First-principles data

Crystal; Space group; Case; Functional; Volume per atom [A^3/atom]; experiment
Sr3SSe2; Immm; -; PBEsol+D3(BJ); 27.8; -
Rh2PtIn intermetallic; I4/mmm; -; PET-MAD-S 1.6 (machine-learned potential); 15.4; -
NbVW2; F-43m; -; HSEsol; 15.2; -
GeSi2; P3m1; +2.4% axial strain in the [0001] direction; PBEsol; 21.2; -
LaTi2TaO8 (lanthanum titanium tantalum oxide); I-4m2; -; PBEsol; 13.0; -
Rh3As2 (rhodium arsenide); P-4m2; -; r2SCAN; 15.4; -
Ga2Se3 (gallium selenide); Cmc21; -; LDA; 22.5; Ga2Se3 (Cc): volume 24.56 Å³/atom (diffraction)
NaHS; P21/m; -; r2SCAN; 16.8; -
NiPdIn4; P4/mmm; -; PBEsol; 20.3; -
Y2Sc4In2PN; I4/mmm; -; MS-B86bl; 22.4; -
SrCa2SnO; P4/mmm; -; r2SCAN; 24.0; -
AuIn2Ga intermetallic; R3m; -; PBEsol; 22.9; -
Ta3Mo5; P4mm; -; EAM (force field); 16.4; -
K3Na2AgTe3; Amm2; -; HSE06; 32.3; -
epsilon-Fe2N-type W2C; -; -; r2SCAN; 12.5; -
TaRuPtPd intermetallic; Pmmm; -; HSE06; 14.8; -